Simulation summary

r²SCAN+U gives FeRuO4 [No. 109] a largest altermagnetic splitting of 0.62 eV and a mean altermagnetic splitting of 0.134 eV.
PBE predicts that Rb2LiLaH5 [No. 129] has a net magnetic moment of 0.00 μB per atom.
r²SCANh predicts that Na2WO4 [Fd-3m] has a calculated band gap of 6.67 eV.
When GeO2 (amorphous) is measured, the optical gap is 5.63 eV. HSE06 predicts that GeO2 (germanium oxide) [No. 217] has a calculated band gap of 5.81 eV.
PBE gives Cs2GeP2 [Ibam] a density of 3.73 g/cm³, an energy above competing phases of -8 meV/atom and a cohesive energy of 2.83 eV/atom.
r²SCAN predicts that Cs5Fe2P4 [C2] has a formation energy of -0.41 eV per atom.
r²SCAN predicts that VCo2B4 [Immm] has a volume of 7.7 Å³ per atom.
rev-vdW-DF2 predicts that HgO (mercury oxide) [No. 40] has a net magnetic moment of 0.00 μB per atom.
r²SCAN gives BaCaLaRuO6 [P21] a volume of 15.4 Å³ per atom.
r²SCAN+rVV10 predicts that KNb3O8 (potassium triniobate) [No. 63] has a density of 4.15 g/cm³, an energy above competing phases of 18 meV/atom and a cohesive energy of 6.55 eV/atom.
r²SCAN gives Zr9Be8Si4Te3 [P-62m] a density of 5.76 g/cm³, an energy above competing phases of -24 meV/atom, a cohesive energy of 5.22 eV/atom and a states at Fermi level of 0.34 per eV per atom.
r²SCAN+rVV10 gives Li2Ba6Cd2S9 [P3m1] a volume of 28.2 Å³ per atom.
r²SCAN gives ZnPdO3 [No. 148] a density of 6.89 g/cm³ and a cohesive energy of 3.76 eV/atom.
Experiment gives FeRh (Pm-3m) a Young's modulus of 170 GPa (measured Young's modulus). r²SCAN predicts that B2 iron rhodium has a shear modulus of 86 GPa and a Young's modulus of 229 GPa.
r²SCAN gives Ca2MnCrO6 [P21/c] a net magnetic moment of 0.10 μB per atom.
r²SCAN predicts that elpasolite K2NaAlH6 (gap: HSE06, wavelength: 589, thickness: 500) has a calculated Kane energy of the transition across the least direct gap of 0.00 eV.